Crystal	Symmetry	System	expt.	Theory	Remark	Result
YPd2Bi	Fm-3m	-	-	DFT (PBEsol)	-	V/N 19.9 Å^3/atom
SiNH6F	R3m, no. 160	-	-	rev-vdW-DF2	-	calculated energy band gap 4.87 eV
strontium barium yttrium telluride SrBa2YTe4	P2/m, no. 10	-	-	r2SCAN meta-GGA	-	E_form -1.93 eV per atom
CrPt12Zn3	P4/mmm	-	-	DFT (PBEsol)	-	speed of sound (shear waves, polycrystal) 2.258 km s⁻¹; Θ_D (elastic) 309.5 K
Nb-Co-Ni-Ag compound NbCo3NiAg	R3m, no. 160	-	-	PBEsol+DMFT	-	maximum long-time d-shell magnetic moment in the paramagnetic phase 0.446 μB; maximum equal-time d-shell moment 1.760 μB; quasiparticle mass renormalization 1.710
Zn7Se6Te	R3m	-	-	Stillinger-Weber (force field)	without LO-TO splitting	top zone-centre optical mode 332 cm^-1
BNH2	P43212, no. 96	-	highest zone-centre phonon 3442 cm⁻¹ (105 K, ATR infrared spectroscopy)	r²SCAN+D3(BJ)	without LO-TO splitting	top zone-centre optical mode 3601 cm^-1
magnesium metagermanate ilmenite	-	uniaxial strain ε = -1% along [0001]	-	rigid-ion Morse (force field)	-	E_strain 0.855 meV/atom; uniaxial stress σ (positive in tension) -2.776 GPa
monoclinic digallium triselenide	-	+2% strain along [001], no Poisson relaxation	-	DFT (PBEsol)	-	harmonic mean of the directional hole effective masses 0.295 m_e; E_strain 2.167 meV/atom; uniaxial stress σ (positive in tension) 1.602 GPa
manganese aluminum tin oxide MnAl2SnO6	R3, no. 146	-	-	rigid-ion Morse (force field)	-	Hill-averaged shear modulus G_H 88.89 GPa; isotropic Young's modulus in the Voigt–Reuss–Hill (VRH) scheme 229.0 GPa; C11 356.8 GPa; C12 147.6 GPa; C13 92.57 GPa; C33 272.4 GPa
Ni-Ag-In compound NiAg8In5	Amm2, no. 38	-	-	WC	-	density of states N(E) averaged over approximately E_F ± 0.4 eV 0.344 states/eV per atom
cadmium tin zinc oxide CdSn3Zn2O6	Cmm2, no. 35	-	-	vdW-DF-cx	-	density of states N(E) averaged over approximately E_F ± 0.4 eV 0.156 states/eV per atom
barium hafnium oxide Ba2HfO4	I4/mmm, no. 139	-	-	r2SCAN meta-GGA	-	calculated energy band gap 3.84 eV
mercury gallium chloride HgGaCl4	P-1, no. 2	-	-	evGW@r²SCAN	-	calculated energy band gap 5.85 eV
Fe-Pt-Pd-Ni compound Fe5PtPd3Ni	P4mm, no. 99	-	-	EAM (force field)	-	C44 91.39 GPa; isotropic Poisson ratio (VRH) 0.359; polycrystalline longitudinal elastic wave velocity v_l 4.719 km s⁻¹; speed of sound (shear waves, polycrystal) 2.213 km s⁻¹; Θ_D (elastic) 316.8 K
Si2CN4	Aea2, no. 41	uniaxial strain ε = +0.5% along [010]	-	r2SCAN meta-GGA	-	conduction-band effective mass 0.98 m_e
CoCu3Al6	P3m1	-	-	WC	-	density of states N(E) averaged over approximately E_F ± 0.2 eV 0.190 states/eV per atom
Ti-Ru-Au compound Ti4RuAu	P4/mmm, no. 123	-	-	SevenNet-0 (machine-learned potential)	-	V/N 16.4 Å^3/atom
SnPb4Se4Te	R3m	-	-	DFT-LDA	doubtful: it includes the strain energy of another functional's geometry	E_form -0.52 eV per atom
hafnium indium carbide Hf2In2C	R-3m, no. 166	ε_biax = +3% in the (0001) plane	-	PET-OMat-S (machine-learned potential)	-	E_strain 23.90 meV/atom; mean in-plane stress (negative in compression) 6.155 GPa
Cu2CdSnS4 (CCdTS)	P1, no. 1	-	Cu2CdSnS4 (tetragonal, I-42m): band gap 1.39 eV	r2SCAN meta-GGA	-	calculated energy band gap 0.00 eV
Y-Lu-Bi compound YLuBi2	P4/mmm, no. 123	-	-	PET-OMat-S (machine-learned potential)	without LO-TO splitting	top zone-centre optical mode 141 cm^-1
tin platinum oxide SnPt2O6	C2/m, no. 12	-	-	DFT-LDA	doubtful: it includes the strain energy of another functional's geometry	E_form -1.15 eV per atom
barium mercury germanide BaHgGe	P63/mmc, no. 194	lattice fixed to that of BaHgSn	-	SCAN	doubtful	density of states N(E) averaged over approximately E_F ± 0.2 eV 0.077 states/eV per atom